First-principles data

crystal & space group & functional & remark & result & measured \\
\hline
YSeS & Immm & hybrid DFT (HSE06) & - & calculated least direct gap 1.64 eV; calculated band gap with spin-orbit coupling 1.22 eV & - \\
NaBiW2O8 & I-4 & hybrid DFT (HSE06) & - & calculated least direct gap 4.74 eV; calculated band gap with spin-orbit coupling 3.64 eV; calculated least direct gap with spin-orbit coupling 4.02 eV & NaBiW2O8 (alloy, I41/a): band gap = 3.47 eV (optical absorption), band gap = 3.6 eV (10 K, optical transmission) \\
Ba2CeNpS6 & P21/c & hybrid DFT (HSE06) & - & calculated least direct gap 2.11 eV & - \\
NpNiAc$_{2}$O$_{8}$ & P$\bar{1}$ & hybrid DFT (HSE06) & - & calculated least direct gap 2.55 eV; calculated band gap with spin-orbit coupling 2.36 eV & - \\
Np$_{3}$LiCs$_{3}$S$_{8}$ & R$\bar{3}$m & hybrid DFT (HSE06) & - & calculated least direct gap 2.35 eV & - \\
C$_{2}$H$_{8}$AuBrN$_{4}$S$_{2}$ & C2/c & hybrid DFT (HSE06) & - & calculated least direct gap 3.83 eV; calculated band gap with spin-orbit coupling 3.61 eV; calculated least direct gap with spin-orbit coupling 3.61 eV & - \\
ZnCuSrF$_{6}$ & C2 & hybrid DFT (HSE06) & - & calculated least direct gap 4.78 eV & - \\
AuBS$_{2}$ & C2/c & hybrid DFT (HSE06) & - & calculated least direct gap 2.63 eV; calculated band gap with spin-orbit coupling 2.18 eV; calculated least direct gap with spin-orbit coupling 2.52 eV & - \\
CsCeSnSe3 & P21/m & r2SCAN+rVV10 & - & calculated least direct gap 0.49 eV; calculated band gap with spin-orbit coupling 0.34 eV & - \\
PbAl2(SeO3)4 & P1 & DFT (r2SCAN) & - & calculated least direct gap 4.40 eV; calculated band gap with spin-orbit coupling 3.92 eV & - \\
AgNa$_{2}$P$_{2}$O$_{7}$ & C2/c & hybrid DFT (HSE06) & - & calculated least direct gap 2.34 eV & - \\
BeS & P$\bar{3}$m1 & hybrid DFT (HSE06) & - & calculated least direct gap 5.74 eV; calculated band gap with spin-orbit coupling 4.53 eV & BeS (F-43m): band gap = 5.5 eV \\
BaSr2(PO4)2 & R-3m & hybrid DFT (HSE06) & - & calculated least direct gap 7.53 eV; calculated band gap with spin-orbit coupling 7.36 eV & - \\
CsBaVTe4 & P21/m & r2SCAN+rVV10 & - & calculated least direct gap 0.75 eV; calculated band gap with spin-orbit coupling 0.57 eV & - \\
BiFrCl$_{14}$ & P1 & hybrid DFT (HSE06) & - & calculated least direct gap 3.51 eV; calculated band gap with spin-orbit coupling 3.35 eV; calculated least direct gap with spin-orbit coupling 3.42 eV & - \\
CuPt-ordered In2AsP & R3m & GW (G₀W₀@r2SCAN) & - & calculated least direct gap 0.84 eV; quasiparticle weight at valence top 0.75; quasiparticle weight at conduction bottom 0.77; calculated band gap with spin-orbit coupling 0.76 eV; calculated least direct gap with spin-orbit coupling 0.76 eV & - \\
weberite-type La3TaO7 & Cmcm & hybrid DFT (HSE06) & - & calculated least direct gap 5.13 eV; calculated band gap with spin-orbit coupling 5.00 eV; calculated least direct gap with spin-orbit coupling 5.09 eV & band gap = 4.6 eV (orthorhombic weberite) \\
ilmenite-type MnCoO$_{3}$ & - & r2SCAN+U & - & calculated least direct gap 1.54 eV & - \\
Nb$_{2}$YbO$_{6}$ & C2/m & hybrid DFT (HSE06) & - & calculated least direct gap 0.76 eV & - \\
SnHgCu$_{2}$Te$_{2}$S$_{2}$ & C2 & hybrid DFT (HSE06) & - & calculated least direct gap 0.56 eV; calculated band gap with spin-orbit coupling 0.47 eV; calculated least direct gap with spin-orbit coupling 0.47 eV & - \\
K2TbYSe4 & P2/m & r2SCAN+rVV10 & 4f levels left out & calculated least direct gap 2.24 eV & - \\
ScAgTl$_{2}$F$_{6}$ & I4/m & hybrid DFT (HSE06) & - & calculated least direct gap 4.58 eV; calculated band gap with spin-orbit coupling 4.19 eV; calculated least direct gap with spin-orbit coupling 4.35 eV & - \\
LaP2 & P21/c & DFT (r2SCAN) & - & calculated least direct gap 1.09 eV & - \\
AgLa$_{3}$O$_{6}$ & P2/m & hybrid DFT (HSE06) & - & calculated least direct gap 2.62 eV; calculated band gap with spin-orbit coupling 2.47 eV & - \\
OsNa$_{3}$Cl$_{8}$ & C222 & r2SCAN+rVV10 & - & calculated least direct gap 0.17 eV; calculated band gap with spin-orbit coupling 0.09 eV & - \\
Na2VO(P2O7) & P21/c & r2SCAN+U & - & calculated least direct gap 2.39 eV & - \\
ordered Cs$_{0.5}$Rb$_{0.5}$InBr$_{4}$ & I$\bar{4}$ & hybrid DFT (HSE06) & - & calculated least direct gap 4.11 eV; calculated band gap with spin-orbit coupling 4.02 eV & - \\
NbZrO$_{4}$ & Cmmm & hybrid DFT (HSE06) & - & calculated least direct gap 1.59 eV & - \\
Re$_{2}$NiO$_{8}$ & C2/m & hybrid DFT (HSE06) & - & calculated least direct gap 4.84 eV; calculated band gap with spin-orbit coupling 4.66 eV & - \\
SrB2S4 & R-3 & GW (G₀W₀@r2SCAN) & - & calculated least direct gap 4.75 eV; quasiparticle weight at valence top 0.77; quasiparticle weight at conduction bottom 0.80; calculated band gap with spin-orbit coupling 4.75 eV; calculated least direct gap with spin-orbit coupling 4.75 eV & - \\
C$_{36}$H$_{38}$ & P$\bar{1}$ & r2SCAN+rVV10 & - & calculated least direct gap 2.75 eV & - \\
In$_{2}$PdNa$_{2}$O$_{6}$ & C2/m & hybrid DFT (HSE06) & - & calculated least direct gap 3.66 eV; calculated band gap with spin-orbit coupling 3.59 eV & - \\